First-principles data

Cr4Fe [I4/m]
functional: r2SCAN-L
remark: doubtful: it includes the strain energy of another functional's geometry
formation energy: 0.15 eV/atom

UAsTe [P4/nmm]
functional: AM05
magnetic moment: 0.73 μB/atom
observed: UAsTe (I4/mmm): saturation moment per atom = 0.43 μB (magnetization)

half-Heusler ErNiBi [F-43m]
functional: PBEsol+U
volume: 21.3 Å³/atom

VTi5C6 [C2/m], -0.75% isotropic strain within the (100) plane
functional: DFT-r2SCAN
volume: 9.8 Å³/atom